Calculated properties

Within DFT-PBE, MoGeSi (110) (space group I4mm) (9.3 Å thick film) is found to have a N(E) within ~0.2 eV of EF of 0.584 states/eV per atom. The (100) surface of BaClBr (space group P4/nmm) (12.3 Å film) was studied in rev-vdW-DF2, where its electron affinity equals 2.81 eV. Ni2Cu3Al5 (110) (space group P4/mmm) (4.2 Å thick film) was studied in DFT-PBE, where its specific surface energy equals 1.18 J/m^2. A sheet of Ti2S3Se (space group Cm) (layer number N = 1) was studied in PBE+rVV10L, where its ionisation energy equals 6.26 eV. A neutral S vacancy (site 1 of 2) in a sheet of As2S3 (30-atom cell) was studied in DFT-HSE06, where its electron affinity equals 3.96 eV. A neutral Ag_i center in hcp Ag (space group P63/mmc) (36-atom simulation cell, with respect to the elemental phases) was studied in SCC-DFTB (tight binding), where its E_form equals 1.59 eV. A sheet of BiScSTe2 (space group R3m) (1 layer) was studied in DFT-PBEsol (remark: doubtful), where its ionisation energy equals 5.83 eV. Within DFT-PBE, NaLiC2 (space group C2) is found to have a unit-cell edge length a of 6.533 Å, a unit-cell edge length b of 6.174 Å and a lattice parameter c of 9.541 Å. CsK3Ag2Bi2 (space group Pm) was studied in DFT-PBE (remark: doubtful), where its mh* (harmonic average over directions) equals 2.099 m₀. A sheet of VCrCl6 was studied in DFT-HSE06, where its largest atomic spin magnetic moment equals 3.000 Bohr magnetons. Within PET-MAD-S 1.6+D3(BJ) (machine-learned potential), KNaTe (space group F-43m) is found to have a volume per atom of 37.9 A^3/atom. In the lab, KNaTe (Pnma) shows a volume of 33.78 Å³/atom (diffraction). The (001) surface of ZrTiN2 (space group Pmmn) (12.4 Å film) was studied in r²SCAN+rVV10 (remark: doubtful: it includes the strain energy of another functional's geometry), where its specific surface energy equals 3.18 J/m^2. Within DFT-r2SCAN, La substituting for Sr in SrGa2 (space group P6/mmm) (1 in 8) is found to have a ΔE_sub of -0.52 eV. Within HSE06@PBE, a sheet of WMoS4 (space group Pm) (4 layers) (remark: doubtful) is found to have an ionisation energy of 5.40 eV. LaYO3 (11-20) (space group P3m1) (7.6 Å thick film) was studied in DFT-PBE, where its calculated energy gap equals 2.83 eV. Within DFT-r2SCAN, a sheet of Sn2SSe (space group Pmc21) (2 monolayers) is found to have a calculated smallest valence-to-conduction band gap at the same k-point of 1.387 eV. Within DFT-PBE, TiSiCO6 (space group P2) (remark: doubtful: the cell and its end members may not have kept one structure) is found to have an energy relative to the composition-weighted average of TiSi2O6 and TiC2O6 in their C222 forms of 2.891 meV atom⁻¹. Co2GeSi (100) (space group P21) (4.5 Å thick film) was studied in DFT (LDA), where its work function φ equals 4.83 eV. InGa2PSb2 (010) (space group Imm2) (4.3 Å thick film) was studied in DFT-PBEsol, where its calculated energy gap equals 0.22 eV. Within DFT-PBE, the (11-20) surface of Sn2GeSi (space group R3m) (8.7 Å film, hydrogen-capped) is found to have an electron affinity of 3.73 eV. A neutral V_Si center in Ge7Si (space group R3m) (cell size N_atoms = 32) was studied in DFT-PBE, where its average nearest-neighbor outward relaxation at the defect site equals -0.153 Å and its maximum atomic displacement in the host lattice equals 0.524 Å. FeCo2Ni3 (110) (space group P4mm) (5.2 Å thick film) was studied in AM05, where its work function φ equals 4.55 eV. Within DFT (LDA), Rh2Co2NiPtAl6 (space group Imm2) (remark: doubtful: it includes the strain energy of another functional's geometry) is found to have an energy relative to the composition-weighted average of RhCoNiAl3 and RhCoPtAl3 in their Immm forms of 9.841 meV atom⁻¹. Within DFT-PBEsol, the (0001) surface of dhcp Al (space group P63/mmc) (16.5 Å film) is found to have a N(E) within ~0.2 eV of EF of 0.423 states/eV per atom.